Calculated properties

BeZnSnPbP4 (I-4) was studied in PET-OMat-S (machine-learned potential) (remark: without LO-TO splitting), where its highest Γ-point phonon frequency equals 551 cm^-1.
Within r2SCAN+rVV10, rhombohedral Ge2S3 (R-3) is found to have a mean atomic volume of 21.2 Å3/atom.
monoclinic In2STe2 (Cc) was studied in PET-OMat-S (machine-learned potential), where its mean atomic volume equals 35.5 Å3/atom.
trigonal PtSn2S4Se2 (P3m1) (at the lattice parameters of Ti2PtS4Se2) was studied in rVV10, where its lowest zone-center optical phonon frequency (negative if imaginary) equals 29.00 cm^-1.
Within HSE, cubic V4TiHf (F-43m) (remark: without LO-TO splitting) is found to have a highest Γ-point phonon frequency of 201 cm^-1.
rhombohedral AlIn3PSb3 (R3m) (at the lattice parameters of Ga3AlPSb3) was studied in r²SCAN (remark: without LO-TO splitting), where its highest Γ-point phonon frequency equals 481 cm^-1.
Within HSE, tetragonal Ni2ZrP2 (I4/mmm) ((100) plane strained biaxially by +0.5%) is found to have a lowest zone-center optical phonon frequency (negative if imaginary) of 149.0 cm^-1.
Within PBEsol+U, cubic TiCd6O8 (Fm-3m) (remark: doubtful: the gap is so narrow that the bands may be inverted) is found to have a harmonic average of the effective mass of holes over crystal directions of 0.827 m0.
trigonal YLaCN2O2 (P3m1) (under 5 GPa) was studied in GW (G₀W₀@PBE), where its theoretical minimum vertical band gap equals 5.196 eV.
tetragonal GaMgPt2 (P4/mmm) was studied in TM, where its ΔH_f equals -0.71 eV per atom.
Within r2SCANh, Sn3Ge2Si (Imm2) is found to have a theoretical energy gap of 0.45 eV.
Within DFT-LDA, tetragonal Pt3Ir5 (P4/mmm) (under 7.5 GPa) is found to have a D(E) averaged from about 0.2 eV below to about 0.2 eV above E_F of 1.203 states/eV per atom.
Within SevenNet-l3i5 (machine-learned potential), tetragonal NiCo4Sc5 (P4/mmm) (uniaxially strained by +0.8% along [100]) (remark: without LO-TO splitting) is found to have a highest Γ-point phonon frequency of 292 cm^-1.
Ti2S3Te (P3m1) was studied in HSE06+D3(BJ) (remark: without LO-TO splitting), where its highest Γ-point phonon frequency equals 419 cm^-1.
Ca6ZrS8 (Fm-3m) was studied in GGA-PBEsol, where its lowest zone-center optical phonon frequency (negative if imaginary) equals 103.7 cm^-1, its ⟨ε_∞⟩ equals 5.413, its isotropically averaged refractive index n(λ → ∞) equals 2.327 and its extraordinary minus ordinary refractive index equals 0.000.
Within r²SCAN, rhombohedral SnTi2N (R3m) (remark: doubtful) is found to have a c-axis resistivity–mean free path product of 28.41 10⁻¹⁶ Ω m².
tetragonal HfRb2Cl4Br2 (I4/m) was studied in GGA-PBEsol, where its bulk elastic modulus equals 10 GPa.
MgLa2GaN (P4/mmm) was studied in HSE, where its elastic stiffness constant C33 equals 109.5 GPa, its elastic stiffness constant C44 equals 63.15 GPa, its isotropic Poisson ratio (VRH) equals 0.225, its longitudinal acoustic velocity (polycrystalline average) equals 5.031 km s⁻¹, its polycrystalline transverse sound velocity equals 2.996 km s⁻¹ and its Debye temperature from elastic constants equals 348.8 K.
tetragonal Al3InP4 (P-4m2) (under 1 GPa) was studied in evGW0@r2SCAN, where its theoretical minimum vertical band gap equals 2.413 eV.
Within GGA-PBEsol, trigonal FeInCaF6 (P312) (remark: without LO-TO splitting) is found to have a highest Γ-point phonon frequency of 451 cm^-1.
Within GGA-PBEsol, monoclinic Al2SSe2 (Cm) (remark: doubtful) is found to have an ε(0) of 8.9.
Within HSE, rhombohedral CrZr2N (R-3m) (remark: without LO-TO splitting) is found to have a highest Γ-point phonon frequency of 514 cm^-1.
Within DFT-LDA, hexagonal ZnP2 (P63/mmc) (at the lattice parameters of HgP2) is found to have a D(E) averaged from about 0.2 eV below to about 0.2 eV above E_F of 0.184 states/eV per atom.
TaW3Nb2 (Cmm2) was studied in r²SCAN, where its D_calc equals 15.07 g/cm^3, its mean NN distance equals 2.752 Å, its unit cell dimension a equals 3.211 Å, its b lattice parameter equals 4.562 Å, its c lattice constant equals 13.81 Å and its mean first-shell distance ⟨R⟩ for the Nb site equals 2.962 Å.
Within HSE12, tetragonal Co3Fe2 (I4/mmm) is found to have a net magnetization of 2.35 μ_B/atom.
Within SOGGA11, CsRbOsO2F4 (Cm) (+3% biaxial strain in the (001) plane, other dimensions held) is found to have a strain energy E_s of 3.147 meV/atom and an average in-plane stress (tensile positive) of 1.153 GPa.
Within DD-RSH-CAM, wurtzite ZnTe (P63mc) is found to have a theoretical minimum vertical band gap of 2.506 eV. In the lab, ZnTe (P63mc) shows a band gap of 2.3 eV (nanostructure, micro-photoluminescence of single nanowires at room temperature).
rhombohedral Zn3Mg2Se5 (R3m) was studied in GGA-PBEsol, where its mean atomic volume equals 23.8 Å3/atom.
Within GW (G₀W₀@HSE06), KZn2InSe4 (I222) is found to have a theoretical minimum vertical band gap of 3.070 eV.
SnPbS4 (P21/c) was studied in GGA-PBEsol, where its theoretical energy gap equals 0.00 eV.
hexagonal ZrNbCGe (P-6m2) was studied in r2SCAN+SOC, where its theoretical energy gap equals 0.00 eV.
rhombohedral Zn3Mg2S4Te (R3m) ((0001) plane strained biaxially by -0.75%) was studied in r2SCAN+rVV10+SOC, where its strain energy E_s equals 0.963 meV/atom and its average in-plane stress (tensile positive) equals -0.936 GPa.